First-principles data

formula; symmetry; method; volume [Å³/atom]; lab value
perovskite RbMnF3; -; r2SCAN+D4; 15; -
Sc5Pb3; P63/mcm, #193; GGA-PBEsol; 24; volume 23.90 Å³/atom (diffraction)
rock-salt CsH; Fm-3m; r²SCAN; 32; volume 32.40 Å³/atom (diffraction)
orthoferrite TbFeO3; -; r2SCAN+D4; 11; volume 11.39 Å³/atom (diffraction)
rock-salt PbSe; Fm-3m; r2SCAN+rVV10, at 300 K with vibrations; 29; volume 28.71 Å³/atom (diffraction)
CaGeO3 perovskite; Pnma, #62; PBEsol, at 300 K with vibrations, on the crystal relaxed again in that; 11; volume 10.32 Å³/atom (diffraction)
W5B21; P63/m, #176; PBE0; 8; -
FeO; Fm-3m; r²SCAN; 10; volume 10.12 Å³/atom (298 K, diffraction)